First-principles data

compound & symmetry & system & method & computed direct band gap [eV] & experiment \\
\hline
Sn2HfS6 & P-3m1 & - & RPBE & 1.660 & - \\
KSe3Cl & R3m & - & HSE06@PBE & 1.960 & - \\
rutile GeO2 & - & +2% isotropic strain within the (001) plane & HSE06@PBE & 3.122 & unstrained GeO2 (rutile, P42/mnm): band gap = 4.68 eV (10 K, optical absorption) \\
zinc-blende ZnS & F-43m & -1% biaxial strain in the (111) plane & rSCAN & 2.572 & unstrained ZnS (zincblende, F-43m): band gap = 3.7 eV (300 K) \\
tetragonal BiOCl & - & at p = 6 GPa & HSE06@PBE & 4.088 & BiOCl (P4/nmm) at ambient pressure: smallest direct gap = 3.5 eV (298 K, optical absorption) \\
SiC7 & P-43m & - & PBE & 2.926 & - \\
ordered InP0.5As0.5 & P-4m2 & -0.8% isotropic strain within the (110) plane & GW (G0W0 from PBE) & 0.645 & - \\
Ba3SrNb2O9 & P6_3/mmc & at p = 4 GPa & HSE06@PBE & 5.230 & - \\